compound, space group, system, functional, result, measured
InBN2, P-4m2, (110) in-plane biaxial strain of -1.5%, BLYP, calculated bandgap 1.10 eV, -
Sr3SiO5, P-43m, -, MACE-MPA-0+D3(BJ) (machine-learned potential), mean atomic volume 15.9 Å³/atom, Sr3SiO5 (P4/ncc): volume 14.32 Å³/atom (diffraction)
Al4NAs2Sb, I-4, -, DFT (LDA), elastic stiffness coefficient c44 60.74 GPa; VRH Poisson's ratio 0.274; vL (polycrystal) 5.972 km/s; S-wave velocity of the polycrystalline material 3.334 km/s; θD from elastic constants 409.8 K, -
HgCd4S3Te2, R3m, -, Stillinger-Weber (force field), modulus of rigidity (Hill average) 25.37 GPa; isotropic Young's modulus in the Voigt–Reuss–Hill (VRH) scheme 65.42 GPa; elastic stiffness coefficient c11 84.39 GPa; elastic stiffness coefficient c12 34.08 GPa; elastic stiffness coefficient c13 33.47 GPa; elastic stiffness coefficient c33 96.33 GPa, -
BiIn2Ca, C2/m, -, SOGGA, mean atomic volume 26.6 Å³/atom, -
MgHgGe2As4, I-4, +2.4% uniaxial strain along [001], vdW-DF2, energy difference ΔE with respect to the unstrained lattice 0.590 meV per atom; uniaxial stress (tension positive) 0.795 GPa, -
In2B3N2Sb3, Imm2, -, DFT-HSE06, calculated bandgap 0.00 eV, -
NiLa2O2, I4/mmm, in the unit cell of La2NiN2, r2SCAN+rVV10, electronic density of states near the Fermi level (within about 0.2 eV) 0.473 states/eV per atom, -
AlGa2B2N5, Cm, -, DFT-PBEsol, incompressibility 233 GPa, -
Ru3CaB2, P6/mmm, in the unit cell of CaCo3B2, WC, electronic density of states near the Fermi level (within about 0.2 eV) 0.745 states/eV per atom, -
ZnHgSe2, P3m1, -, PET-OMAD-S (machine-learned potential), mean atomic volume 25.5 Å³/atom, -
MgLi2Br4, Cmmm, sheared by +2.25% between the [100] and [001] axes, DFT-r2SCAN, energy difference ΔE with respect to the unstrained lattice 0.391 meV per atom; τ 0.235 GPa, -